Mn2Mo3O8 (P63mc): calculated and measured properties

### Volume
| source | value | notes |
|---|---|---|
| LDA | 10.73 Å³/atom | calculated |
| r2SCAN+rVV10 | 11.28 Å³/atom | calculated |
| AM05 | 11.19 Å³/atom | calculated |
| BEEF-vdW | 11.8 Å³/atom | calculated |
| PBEsol | 11.13 Å³/atom | calculated |
| r2SCAN0 | 11.3 Å³/atom | calculated |
| HSE06 | 11.41 Å³/atom | calculated |
| PBE | 11.58 Å³/atom | calculated |
| MS2 | 11.35 Å³/atom | calculated |
| r2SCAN+D4 | 11.3 Å³/atom | calculated |
| PBE0 | 11.41 Å³/atom | calculated |
| r2SCAN | 11.39 Å³/atom | calculated |
| rVV10 | 11.67 Å³/atom | calculated |
| rev-vdW-DF2 | 11.36 Å³/atom | calculated |
| lab | 11.50 Å³/atom | diffraction |
| lab | 11.48 Å³/atom | 293 K, diffraction |

### Density
| source | value | notes |
|---|---|---|
| r2SCANh | 5.91 g/cm³ | calculated |
| r2SCAN+U | 5.82 g/cm³ | calculated |
| r2SCAN | 5.9 g/cm³ | calculated |
| HSE06 | 5.89 g/cm³ | calculated |
| lab | 5.75 g/cm³ | pycnometry |

### Lattice constant a
| source | value | notes |
|---|---|---|
| r2SCANh | 5.765 Å | calculated |
| AM05 | 5.758 Å | calculated |
| r2SCAN | 5.783 Å | calculated |
| LDA | 5.717 Å | calculated |
| revTPSS | 5.785 Å | calculated |
| PBE | 5.822 Å | calculated |
| revPBE | 5.851 Å | calculated |
| PBE0 | 5.761 Å | calculated |
| vdW-DF-cx | 5.773 Å | calculated |
| LAK | 5.845 Å | calculated |
| PBEsol | 5.757 Å | calculated |
| BLYP | 5.896 Å | calculated |
| B3LYP | 5.83 Å | calculated |
| HSE06 | 5.76 Å | calculated |
| lab | 5.801 Å | 298 K, X-ray powder diffraction |
| lab | 5.795 Å | 12 K, X-ray powder diffraction |
| lab | 5.795 Å | Zn2Mo3O8 type, hexagonal |
| lab | 5.797 Å | Zn2Mo3O8 type, hexagonal |

### Curie-Weiss temperature
| source | value | notes |
|---|---|---|
| r2SCAN+U | -54 K | calculated |
| lab | -132.5 K | for Mn, from the magnetic susceptibility, on a polycrystal |

### Lattice constant c
| source | value | notes |
|---|---|---|
| MS2 | 10.22 Å | calculated |
| LAK | 10.3 Å | calculated |
| RPBE | 10.42 Å | calculated |
| PBEsol | 10.08 Å | calculated |
| HSE06 | 10.32 Å | calculated |
| BEEF-vdW | 10.36 Å | calculated |
| PBE0 | 10.32 Å | calculated |
| r2SCAN | 10.23 Å | calculated |
| optB88-vdW | 10.17 Å | calculated |
| LDA | 9.857 Å | calculated |
| optB86b-vdW | 10.14 Å | calculated |
| PBE | 10.26 Å | calculated |
| AM05 | 10.13 Å | calculated |
| rVV10 | 10.18 Å | calculated |
| lab | 10.273 Å | 298 K, X-ray powder diffraction |
| lab | 10.268 Å | diffraction |
| lab | 10.242 Å | single crystal, single-crystal X-ray diffraction |

### Electronic dielectric constant
| source | value | notes |
|---|---|---|
| HSE06, on the structure from r2SCAN | 5.96 | calculated |
| r2SCAN+U and HSE06 | 5.86 | calculated |
| HSE06 | 5.86 | calculated |
| r2SCAN+U shifted to the HSE06 gap | 6.79 | calculated |
| lab | 4 | single crystal, along c, oscillator fit of polarised infrared reflectivity |
| lab | 6.1 | single crystal, in the basal plane, oscillator fit of polarised infrared reflectivity |